Compound & Symmetry & System & Method & Result & experiment \\
\hline
Nb6 Zn7 & R$\bar{3}$m & -3% equibiaxial strain in (0001) & LDA & lattice constant a 4.822 Å; c-axis length 27.47 Å; volumetric mass density 9.140 g/cm^3; nearest-neighbor distance averaged over all atoms 2.527 Å; minimum first-shell coordination distance d$_{min}$ of Zn 2.381 Å; longest Zn bond length in the first coordination shell 2.930 Å & - \\
Co$_{2}$Si (dicobalt silicide) & P6$_{3}$/mmc & at 6 GPa & r²SCAN & lattice constant a 3.826 Å; c-axis length 4.789 Å; volumetric mass density 7.985 g/cm^3; nearest-neighbor distance averaged over all atoms 2.271 Å & Co2Si (C37, Pnma) at ambient pressure: density 7.28 g/cm³ \\
Ge4 Si3 & R3m & -3.6% equibiaxial strain in (0001) & PBEsol & lattice constant a 3.789 Å; c-axis length 68.48 Å; volumetric mass density 4.385 g/cm^3; nearest-neighbor distance averaged over all atoms 2.353 Å; minimum first-shell coordination distance d$_{min}$ of Ge 2.347 Å; longest Ge bond length in the first coordination shell 2.438 Å & - \\
zinc-blende ZnS & F$\bar{4}$3m & at 4 GPa & PBE & lattice constant a 5.353 Å; volumetric mass density 4.220 g/cm^3; nearest-neighbor distance averaged over all atoms 2.318 Å; minimum first-shell coordination distance d$_{min}$ of S 2.318 Å; longest S bond length in the first coordination shell 2.318 Å; relative change in volume ΔV/V$_{0}$ -4.980 % & ZnS (F-43m) at ambient pressure: a = 5.41 Å (quoted from Landolt-Börnstein); ZnS (sphalerite, F-43m) at ambient pressure: density 4 g/cm³ (specific gravity) \\
Nb1 W3 & Ama2 & - & r²SCAN & lattice constant a 5.120 Å; b-axis length 7.212 Å; c-axis length 7.215 Å; volumetric mass density 16.07 g/cm^3; nearest-neighbor distance averaged over all atoms 2.621 Å & - \\
ordered Sn$_{0.5}$Si$_{0.5}$O$_{2}$ & P2$_{1}$/c & +2.4% equibiaxial strain in (001) & r²SCAN & lattice constant a 5.395 Å; b-axis length 4.646 Å; c-axis length 5.252 Å; volumetric mass density 5.765 g/cm^3; nearest-neighbor distance averaged over all atoms 1.820 Å; minimum first-shell coordination distance d$_{min}$ of O 1.757 Å & - \\
Ta5NbC6 & Pmmm & +3% biaxial strain in the (001) plane & PBE & lattice constant a 3.257 Å; b-axis length 4.617 Å; c-axis length 9.354 Å; volumetric mass density 12.63 g/cm^3; nearest-neighbor distance averaged over all atoms 2.250 Å; minimum first-shell coordination distance d$_{min}$ of C 2.243 Å & - \\
SnSi5C3Ge3 & P3m1 & - & PBEsol & lattice constant a 3.563 Å; c-axis length 17.88 Å; volumetric mass density 4.336 g/cm^3; nearest-neighbor distance averaged over all atoms 2.081 Å & - \\
ordered Si$_{0.5}$Ge$_{0.125}$Sn$_{0.375}$ & Cmm2 & -0.8% equibiaxial strain in (001) & r²SCAN & lattice constant a 8.173 Å; b-axis length 8.280 Å; c-axis length 5.969 Å; volumetric mass density 4.449 g/cm^3; nearest-neighbor distance averaged over all atoms 2.479 Å; minimum first-shell coordination distance d$_{min}$ of Ge 2.448 Å & - \\
H2 N1 Na1 & I$\bar{4}$ & at 2 GPa & r²SCAN & lattice constant a 5.665 Å; c-axis length 10.88 Å; volumetric mass density 1.484 g/cm^3; nearest-neighbor distance averaged over all atoms 1.365 Å & H2 N1 Na1 (Fddd) at ambient pressure: density 1.39 g/cm³ (298 K) \\
Mg1 O3 Zn2 & F222 & - & PBE & lattice constant a 4.638 Å; b-axis length 4.639 Å; c-axis length 13.73 Å; volumetric mass density 4.564 g/cm^3; nearest-neighbor distance averaged over all atoms 1.995 Å & - \\
Pd2Ni6Ge7Si & Pm & -1% biaxial strain in the (001) plane & r²SCAN & lattice constant a 5.383 Å; b-axis length 3.414 Å; c-axis length 11.94 Å; volumetric mass density 8.339 g/cm^3; nearest-neighbor distance averaged over all atoms 2.346 Å; minimum first-shell coordination distance d$_{min}$ of Ni 2.230 Å & - \\